First-principles data

orthorhombic W2Ta2Si3Ge (Pmm2) | BLYP (remark: doubtful: it relaxed to a cell whose proportions differ from the given one's by over 8%) | mean atomic volume 16.7 Å³/atom
Zr2VN3 (C2/m) | PBEsol | mean atomic volume 11.0 Å³/atom
rhombohedral Fe5Ni (R-3m) | PBE | mean atomic volume 13.8 Å³/atom
Ho9VRe3Pb (P63/mmc) | PBE | mean atomic volume 24.9 Å³/atom
Cd5MnSe2Te4 (Cm) | PBE | mean atomic volume 33.2 Å³/atom
rhombohedral InGaAl2O6 (R3), -1.6% axial strain in the [0001] direction | SevenNet-l3i5 (machine-learned potential) | mean atomic volume 10.0 Å³/atom
TiV2 (Fd-3m), +0.75% uniaxial strain along [111] | PBEsol | mean atomic volume 14.4 Å³/atom
In3SbAs2 (P3m1) | LDA | mean atomic volume 29.6 Å³/atom
SnZrO3 (Pm-3m) | PBE | mean atomic volume 14.7 Å³/atom
trigonal ordered W0.25Mo0.75N (P-3m1), +1% axial strain in the [1-100] direction | PET-MAD-S 1.6 (machine-learned potential) | mean atomic volume 10.0 Å³/atom
orthorhombic GeBi2Se2Te2 (Imm2) | r2SCAN | mean atomic volume 31.8 Å³/atom
β-Nb2N (P-31m) | PET-OMat-S (machine-learned potential) | mean atomic volume 13.8 Å³/atom
tetragonal Cu4VO4 (I-4) | PET-OMat-S (machine-learned potential) | mean atomic volume 11.7 Å³/atom
Mg2AuAgZn2 (P-6m2) | SevenNet-l3i5 (machine-learned potential) | mean atomic volume 17.9 Å³/atom
trigonal GeBi4Te7 (P-3m1) | GFN1-xTB (tight binding) | mean atomic volume 28.9 Å³/atom
I-AuBr, under biaxial strain of -1.5% in the (001) plane | PBE+D3(BJ) | mean atomic volume 27.6 Å³/atom [experimental value: unstrained AuBr (I41/amd): volume = 27.85 Å³/atom (diffraction)]
hexagonal Co2Au (P6_3/mmc), at a pressure of 6 GPa | PBEsol | mean atomic volume 12.6 Å³/atom
Mg2Co3Ni3C2 (Pmmm) | r2SCAN | mean atomic volume 10.6 Å³/atom
SnGe (P63mc), +0.8% uniaxial strain along [11-20] | GFN1-xTB (tight binding) | mean atomic volume 28.4 Å³/atom
hexagonal AlBP2 (P-6m2), at a pressure of 1.5 GPa | PBEsol+D3(BJ) | mean atomic volume 13.9 Å³/atom
tetragonal PtHg3Se3Te (P4/mmm) | PBEsol | mean atomic volume 22.4 Å³/atom
Janus SnSSe | PBE+D3(BJ) | mean atomic volume 24.0 Å³/atom
orthorhombic CaFe2Te4 (Imma) | PBE | mean atomic volume 28.3 Å³/atom
Na2SO (P31m), -2% biaxial strain in the (0001) plane | PBE | mean atomic volume 17.5 Å³/atom